[DFT (PBEsol)] Cu2Ni2TeO6 [C2/m]: formation energy per atom = -0.6 eV per atom
[DFT (PBEsol)] Ga3Ge2 [R-3m, #166]: formation energy per atom = 0.1 eV per atom
[DFT (r2SCAN)] TaW7 [Cmmm, #65]: formation energy per atom = -0.1 eV per atom
[PET-OMat-S (machine-learned potential)] Co2Ag2CuNi [C2/m, #12]: formation energy per atom = 0.3 eV per atom
[DFT (LDA)] SnWO5 [C2] (remark: doubtful: it includes the strain energy of another functional's geometry): formation energy per atom = -2.3 eV per atom
[DFT (r2SCAN)] CsSiN [P4/nmm, #129]: formation energy per atom = 0.0 eV per atom
[hybrid DFT (HSE06)] Hg7Cu [I4/mmm, #139]: formation energy per atom = 0.1 eV per atom
[r²SCAN-L] TiFePd2 [I4/mmm]: formation energy per atom = -0.4 eV per atom
[WC] CoNiSi [P63/mmc] (remark: doubtful: it includes the strain energy of another functional's geometry): formation energy per atom = -0.5 eV per atom
[optPBE-vdW] ZrCo2P2 [I4/mmm, #139]: formation energy per atom = -0.9 eV per atom
[RPA@PBEsol] TiN [P-6m2, #187] (remark: doubtful: it includes the strain energy of another functional's geometry): formation energy per atom = -1.4 eV per atom [experimental value: TiN (face-centred cubic, Fm-3m): formation enthalpy -80.5 kcal/mol]
[WC] AlLiF6 [Fm-3m, #225] (remark: doubtful: it includes the strain energy of another functional's geometry): formation energy per atom = -2.3 eV per atom
[RPA@r²SCAN] PdCu2Si [P4/mmm]: formation energy per atom = -0.2 eV per atom
[MS2] Mg2Y3Sn [P-3m1, #164] (remark: doubtful: it includes the strain energy of another functional's geometry): formation energy per atom = -0.4 eV per atom
[RPA@r²SCAN] CuCN2 [P63/mmc, #194]: formation energy per atom = 0.5 eV per atom
[LAK] W2B3 [Imm2, #44] (remark: doubtful: it includes the strain energy of another functional's geometry): formation energy per atom = -0.3 eV per atom
[RPA@r²SCAN] AlRuO3 [Pm-3m, #221]: formation energy per atom = -0.7 eV per atom
[DFT (PBEsol)] Y2ScZn6Al6 [Fmmm]: formation energy per atom = -0.4 eV per atom
[MACE-MPA-0 (machine-learned potential)] Ta5Co [P4/mmm, #123]: formation energy per atom = 0.0 eV per atom
[PET-OMat-S (machine-learned potential)] ZrNi2As2 [I4/mmm]: formation energy per atom = -0.5 eV per atom
[optB88-vdW] Sr2Cu2SiGe3 [Amm2]: formation energy per atom = -0.4 eV per atom
[DFT (LDA)] Bi2Ga2Te3S3 [Pm, #6] (remark: doubtful: it includes the strain energy of another functional's geometry): formation energy per atom = -0.3 eV per atom
[DFT (PBEsol)] Sc2Fe4SiGeC2 [Amm2]: formation energy per atom = -0.5 eV per atom
[PET-OMat-S (machine-learned potential)] Ti4PbC2Se [P-6m2]: formation energy per atom = -0.8 eV per atom
[DFT (PBEsol)] CaAg2AlSe4 [I222]: formation energy per atom = -0.7 eV per atom
[DFT (PBEsol)] Mg7Li [P-6m2]: formation energy per atom = 0.0 eV per atom
[DFT (PBEsol)] Pb2MoO5 [I4mm, #107]: formation energy per atom = -1.6 eV per atom [experimental value: Pb2MoO5 (C2/m): formation enthalpy -1274 kJ/mol (298.15 K, solution calorimetry)]
[DFT (r2SCAN)] LaYAgAl [P4mm, #99]: formation energy per atom = -0.4 eV per atom
[DFT (LDA)] Li4CaBi2 [R-3m, #166] (remark: doubtful: it includes the strain energy of another functional's geometry): formation energy per atom = -0.7 eV per atom
[DFT (PBEsol)] Y2Pd5Si2 [P4/mmm, #123]: formation energy per atom = -1.0 eV per atom
[DFT (r2SCAN)] Zr8Co4SnSb3 [Cm, #8]: formation energy per atom = -0.5 eV per atom
[DFT (LDA)] CaMgGe [P-62m]: formation energy per atom = -0.6 eV per atom